| Crystal | Symmetry | Case | Method | Remark | Result | measured |
|---|---|---|---|---|---|---|
| ordered Ta0.75Nb0.25C | No. 65 | - | PET-OMat-S (machine-learned potential) | - | lowest zone-center optical phonon frequency (negative if imaginary) 81.44 1/cm | - |
| Hg3GaN | Pm-3m | - | LDA | - | density of electronic states g(E) within roughly 0.2 eV on either side of the Fermi level 0.503 states/eV per atom | - |
| O3SiZn | No. 72 | +1.2% uniaxial strain along [001] | HSE06@PBE | - | calculated band-gap energy 5.25 eV | - |
| Pb6S2SeTe3 | No. 157 | on the lattice of Hg6SeS2Te3 | PBEsol | without LO-TO splitting | highest phonon wavenumber at q = 0 (without LO–TO splitting) 207 1/cm | - |
| cubic perovskite KNiF3 | Pm-3m | +3% biaxial strain in the (001) plane | PBEsol+U | - | calculated band-gap energy 4.68 eV | unstrained KNiF3 (cubic perovskite, Pm-3m): band gap 6.2 eV (approximate value) |
| Al3Pt2 | No. 164 | - | PBEsol | - | unit-cell edge length a 4.207 angstrom; c-axis lattice parameter 5.178 angstrom; theoretical density 9.856 g/cm3; average nearest-neighbour interatomic distance 2.512 angstrom; shortest Pt–X distance (X in the first shell) 2.497 angstrom; longest Pt bond length in the first coordination shell 2.965 angstrom | a = 4.209 Å (hexagonal); Al3Pt2 (phase not stated): density 9.862 g/cm³ (phase stable below 1794 K, X-ray) |
| Bi2MnTe4 | - | 2D slab, +0.8% biaxial strain in its plane | HSE06 | - | total magnetic moment per atom 0.71 μ_B/atom | - |
| PtGe | Pnma | on the lattice of NiGe | PBEsol | - | density of electronic states g(E) within roughly 0.2 eV on either side of the Fermi level 0.199 states/eV per atom | - |
| HfMoO5 | No. 31 | - | r2SCAN | - | calculated smallest direct gap 0.972 eV | - |
| ordered Cd0.5Mg0.5S | No. 156 | - | HSE06@PBE | - | calculated smallest direct gap 2.830 eV | - |
| Bi2ClO4Y | No. 123 | - | MACE-MPA-0 (machine-learned potential) | - | shear modulus (VRH average) 26.89 GPa; isotropic Young's modulus in the Voigt–Reuss–Hill (VRH) scheme 71.19 GPa; elastic constant C11 161.8 GPa; elastic constant C12 84.89 GPa; elastic constant C13 31.99 GPa; elastic constant C33 67.99 GPa | - |
| AuCu3-type YIn3 | Pm-3m | - | PW91 | - | average volume per atom 25.2 Å3/atom | volume 24.33 Å³/atom (diffraction) |
| Ag3Cu5O4 | No. 8 | +3% biaxial strain in the (001) plane | PBEsol | - | unit-cell edge length a 6.472 angstrom; b lattice parameter 6.154 angstrom; c-axis lattice parameter 8.698 angstrom; theoretical density 6.862 g/cm3; average nearest-neighbour interatomic distance 1.889 angstrom; shortest Ag–X distance (X in the first shell) 2.072 angstrom | - |
| FeNi | No. 166 | - | PBEsol | - | average volume per atom 10.8 Å3/atom | FeNi (P4/mmm): volume 11.49 Å³/atom (diffraction) |
| hexagonal-diamond Ge | - | +2.4% shear strain between [11-20] and [0001] | AM05 | - | lowest zone-center optical phonon frequency (negative if imaginary) 44.16 1/cm | - |
| Li2MgO4Zr | No. 119 | +0.8% uniaxial strain along [001] | r2SCAN | - | energy relative to the unstrained structure 0.186 meV/atom; σ (uniaxial, tension positive) 0.740 GPa | - |
| Cs2Al2Br3F3 | R3m | - | LDA | - | formation energy -2.27 eV atom⁻¹ | - |
| Ru2CoNiSi8 | P2/m | - | r²SCAN+rVV10 | - | calculated band-gap energy 0.00 eV | - |
| CNZr2 | No. 12 | +1.2% biaxial strain in the (001) plane | AM05 | - | density of electronic states g(E) within roughly 0.2 eV on either side of the Fermi level 0.261 states/eV per atom; energy relative to the unstrained structure 6.031 meV/atom; mean in-plane stress σ_∥ (positive = tensile) 6.404 GPa | - |
| Ag2BiO6P | No. 146 | +2.4% uniaxial strain along [0001] | LDA | - | energy relative to the unstrained structure 0.419 meV/atom; σ (uniaxial, tension positive) 0.775 GPa | - |
| O2PbSnTe | No. 107 | - | PBEsol | - | average volume per atom 19.3 Å3/atom | - |
| Ba2O6SnZr | No. 123 | - | PBE | doubtful | m_h* (harmonic average over directions) 1.186 m₀ | - |
| Tl3BiSe3 | R3m | - | GLLB-SC | - | conduction-band effective mass 0.51 m₀ | - |
| AsGaInN | No. 160 | - | PET-OMat-S (machine-learned potential) | - | lowest zone-center optical phonon frequency (negative if imaginary) 72.70 1/cm | - |
| Al2Ga4N3PSb2 | No. 6 | +2.4% uniaxial strain along [001] | PBEsol | - | average volume per atom 18.4 Å3/atom | - |
| AgCo | No. 166 | - | PBE | - | density of electronic states g(E) within roughly 0.2 eV on either side of the Fermi level 0.999 states/eV per atom; mean Fermi speed 3.476 10⁵ m/s; spin polarization near the Fermi level -71.79 %; largest local magnetic moment (spin contribution) 1.858 Bohr magnetons | - |
| MgCdTe2 | I-42d | - | PBE | - | average volume per atom 35.3 Å3/atom | - |
| LiCuH2 | P63/mmc | - | PBE | - | average volume per atom 7.4 Å3/atom | - |
| InGaAl2O6 | R3 | - | HSE06@PBE | - | calculated band-gap energy 4.61 eV | - |
| GePt3Si3Zr | No. 6 | +1% biaxial strain in the (001) plane | PBEsol | - | average volume per atom 15.9 Å3/atom | - |
| AlIn2N3 | No. 36 | -1.6% biaxial strain in the (100) plane | PW91 | - | m_h* (harmonic average over directions) 0.387 m₀; energy relative to the unstrained structure 6.282 meV/atom; mean in-plane stress σ_∥ (positive = tensile) -4.262 GPa | - |
| MnSn3Te4 | No. 221 | - | PBE | not the ground state | total magnetic moment per atom 0.63 μ_B/atom | - |